Computed values

Formula, Symmetry, Method, Volume [Å³ per atom], experiment
SrCa2Mg, P4/mmm, r2SCAN, 41, -
ordered LaNiSb0.5As0.5, P-6m2, r2SCAN, 22, -
C10H10Br2HgN6O2, P-1, r²SCAN+rVV10, 11, "volume 12.17 Å³/atom (298 K, diffraction)"
K2ZrAs2, Ibam, r²SCAN+rVV10, 34, -
C5H8N6OS2, P-1, r²SCAN+rVV10, 11, "volume 11.32 Å³/atom (293 K, diffraction)"
Rh2ZnAl, Fm-3m, r2SCAN, 13, -
Mg8Pt, I4/mmm, r2SCAN, 20, -
Ni2PdTe3, P2_1/m, r²SCAN+rVV10, 21, -
Ti4Co3Cu, Pmmm, r2SCAN, 14, -
SrLuCuSeS2, Cmcm, r2SCAN, 22, -
LiSiF5, C2/c, r2SCAN, 12, -
NiIrCl6, P-31c, r²SCAN+U+rVV10, 22, -
Eu2Tl3In, P3m1, r2SCAN, 30, -
Mg3IrPt2, P4/mmm, r2SCAN, 15, -
Mg2In3, R-3m, r2SCAN, 24, -
C15H13FN2O3, P-1, r²SCAN+rVV10, 9, -
Cu3B6O12·H2O, Fdd2, r²SCAN+U, 8, -
YInGa2I6, R3, r²SCAN+rVV10, 41, -
Ba3Sr2Ca4Mg3Si6O24, P3, r2SCAN, 13, -
ordered LiInTe0.5Se1.5, C2, r²SCAN+rVV10, 27, -
Co3(SeO3)3·H2O, P-1, r²SCAN+U, 13, volume 12.70 Å³/atom (diffraction)
VMo15, Cmmm, r2SCAN, 15, -
Ca3EuZr4O12, Pm, r2SCAN, 13, -
La3Co, Cmcm, r2SCAN, 31, -